Simulation summary

formula, space group, system, experiment, theory, remark, result
rhombohedral Cu3 Mg2 O6 Sb1, "R-3c, rhombohedral", -1.6% (10-10) biaxial strain, "unstrained Cu3 Mg2 O6 Sb1 (R-3c): a = 5.344, c = 34.327 Å", DFT-r2SCAN, -, lattice parameter along the a axis 5.370 angstrom; cell length c 33.91 angstrom; mass per unit volume 5.457 g/cm3; average distance from each atom to its closest neighbor 1.873 angstrom; shortest Cu–neighbor distance in the first coordination shell 1.822 angstrom; maximum first-shell bond length around copper 1.823 angstrom
monoclinic Cu5 Fe3, "P2/m, monoclinic", at 4 gigapascals, -, DFT-PBEsol, doubtful, lattice parameter along the a axis 5.067 angstrom; unit-cell edge length b 3.456 angstrom; cell length c 5.082 angstrom; mass per unit volume 9.056 g/cm3; average distance from each atom to its closest neighbor 2.455 angstrom; shortest Fe–neighbor distance in the first coordination shell 2.421 angstrom
hexagonal Hf3 Pt1 Sb2 Zr3, "P-62m, hexagonal", -1% (0001) biaxial strain, -, DFT-r2SCAN, -, lattice parameter along the a axis 7.713 angstrom; cell length c 3.733 angstrom; mass per unit volume 10.77 g/cm3; average distance from each atom to its closest neighbor 2.843 angstrom; shortest Hf–neighbor distance in the first coordination shell 2.674 angstrom; maximum first-shell bond length around hafnium 2.674 angstrom
Mo3WTe8, Imm2, -1.6% uniaxial strain along [100], -, r2SCAN+rVV10, -, lattice parameter along the a axis 3.490 angstrom; unit-cell edge length b 28.51 angstrom; cell length c 6.164 angstrom; mass per unit volume 8.083 g/cm3; average distance from each atom to its closest neighbor 2.717 angstrom; shortest W–neighbor distance in the first coordination shell 2.719 angstrom
orthorhombic Al3 Mo1 Ru4, "Cmmm, orthorhombic", -, -, DFT-r2SCAN, -, lattice parameter along the a axis 6.015 angstrom; unit-cell edge length b 12.06 angstrom; cell length c 6.024 angstrom; mass per unit volume 8.831 g/cm3; average distance from each atom to its closest neighbor 2.592 angstrom
orthorhombic Al1 Au6 Ga2 Sr3 Zn3, "F222, orthorhombic", -, -, DFT-r2SCAN, -, lattice parameter along the a axis 6.187 angstrom; unit-cell edge length b 11.32 angstrom; cell length c 18.45 angstrom; mass per unit volume 9.288 g/cm3; average distance from each atom to its closest neighbor 2.748 angstrom; shortest Zn–neighbor distance in the first coordination shell 2.597 angstrom
orthorhombic Al4 Co5 Ru1 Ti1 W1, "Pmmm, orthorhombic", -, -, DFT-PBEsol, -, lattice parameter along the a axis 2.926 angstrom; unit-cell edge length b 4.135 angstrom; cell length c 12.20 angstrom; mass per unit volume 8.270 g/cm3; average distance from each atom to its closest neighbor 2.484 angstrom
monoclinic Pb7 S6 Se2 Sn1, "C2/m, monoclinic", -1.5% (100) biaxial strain, -, DFT-HSE06, -, lattice parameter along the a axis 14.27 angstrom; unit-cell edge length b 4.176 angstrom; cell length c 14.48 angstrom; mass per unit volume 7.498 g/cm3; average distance from each atom to its closest neighbor 2.953 angstrom; shortest Se–neighbor distance in the first coordination shell 3.027 angstrom